Simulation summary

[HSE06+D3(BJ)] HfSe3 in P2_1/m, substitutional Na impurity at the Hf site (Na_Hf), 25% Na-doped: computed widest gap in the density of states around E_F = 0.475 eV, computed highest occupied to lowest unoccupied eigenvalue gap = 0.000 eV [measured: undoped HfSe3 (ZrSe3 type, P21/m): optical gap = 1.02 eV (diffuse reflectance spectroscopy)]
[r2SCAN] MgZn2-type ScTc2, neutral Sc monovacancy (V_Sc), 36-atom host supercell: mean radial displacement of the defect's first coordination shell (positive outward) = -0.013 Å, maximum host-atom displacement = 0.163 Å
[BEEF-vdW] CuO6Ru2(100) in P4_2/mnm, thickness t = 4.5 Å (remark: doubtful: it includes the strain energy of another functional's geometry): surface formation energy = 0.88 J/m²
[LDA] rutile IrO2: mean atomic volume = 10.4 Å3/atom [measured: volume = 10.68 Å³/atom (diffraction)]
[PBEsol] Ni5Si3 in P6_3/mcm, neutral Ni monovacancy (V_Ni) (5-fold site), 32-atom host supercell (remark: doubtful: the average over energy may be far from the value at the Fermi level itself, and can even change the other way): near-Fermi-level density of states (DOS, window half-width ≈ 0.4 eV) = 0.380 states/eV per atom
[PBEsol+SOC] Ca2Al2O5 in Ima2, Pd substituting for Ca, 1 in 8: total magnetic moment per cell = 1.987 Bohr magnetons, maximum atom-resolved spin moment = 1.213 Bohr magnetons, maximum absolute local orbital moment = 0.198 Bohr magnetons
[r2SCAN] V2CoAl in I4/mmm, neutral V vacancy (next to 4 Al, 2 Co and 8 V), 32-atom cell (remark: doubtful): mean radial displacement of the defect's first coordination shell (positive outward) = -0.015 Å, maximum host-atom displacement = 0.049 Å
[HSE06] AuC2SV4 in P-6m2, substitutional Fe impurity at the vanadium site (Fe_V) (site 2 of 2), substituted fraction x = 1/16: near-Fermi-level density of states (DOS, window half-width ≈ 0.4 eV) = 0.483 states/eV per atom
[HSE06] GaIrV, (10-10)-oriented slab, ~12 Å thick, indexed on the ordered crystal's axes, outermost Ga replaced by Si: net spin moment = 0.28 μB per atom
[PBEsol] B2NP in R3m: E_f = -0.40 eV/atom
[PBEsol] MnRu2Ta3 in P4/mmm: computed VBM–CBM gap = 0.00 eV
[vdW-DF-cx] Ag3Au5Li3 in Cm: near-Fermi-level density of states (DOS, window half-width ≈ 0.4 eV) = 0.255 states/eV per atom
[HSE06] Ca2MgO3 in P-3m1: E_f = -2.85 eV/atom
[r2SCAN] Ag9Mg2Sr in C2/m, substitutional Zn impurity at the Ag site (Zn_Ag) (site 1 of 3), substituted fraction x = 1/27: substitution energy = -0.30 eV
[LDA] AsCd4ISe2 in I-42m, neutral Cd monovacancy (V_Cd), 32-atom supercell, elemental reference states (remark: doubtful: it includes the strain energy of another functional's geometry): defect formation enthalpy ΔH_f = 2.76 eV
[AM05] HfZrPd12In2 in I4/mmm (remark: doubtful: it includes the strain energy of another functional's geometry): mixing energy relative to HfPd6In and ZrPd6In in the P4/mmm structure = -0.063 meV/atom
[r2SCAN] In3Mg4(0001) in P6_3/m, thickness t = 13.2 Å: average nearest-neighbor distance = 3.045 Å, film thickness (nucleus to nucleus) = 10.62 Å, minimum distance between any two atoms = 3.025 Å
[r2SCAN] Ba2CuP2Pd in P-6m2: E_f = -0.99 eV/atom
[MS-B86bl] Ta3C2 in R-3c, (10-11) surface, 6.7 Å film: near-Fermi-level density of states (DOS, window half-width ≈ 0.2 eV) = 0.593 states/eV per atom
[LDA] Ca3STe2(10-10) in P6_3/mmc, thickness t = 3.7 Å (remark: doubtful: it includes the strain energy of another functional's geometry): surface formation energy = 0.76 J/m²
[PET-OMAD-S (machine-learned potential)] Ca3In12Y in P4/mmm, neutral interstitial Ca (Ca_i), 32-atom supercell, elemental reference states: defect formation enthalpy ΔH_f = 1.43 eV
[r2SCAN] Al2As3In4P3 in Pmm2: computed widest gap in the density of states around E_F = 1.133 eV, computed highest occupied to lowest unoccupied eigenvalue gap = 1.133 eV
[HSE06+D3] ordered Hf0.5Zr0.5S0.5Se1.5 in Cm, two-dimensional (2D) nanosheet, 3-layer (remark: doubtful): IP = 6.29 eV
[PBEsol] CuFeHf2 in Fm-3m: mean atomic volume = 15.6 Å3/atom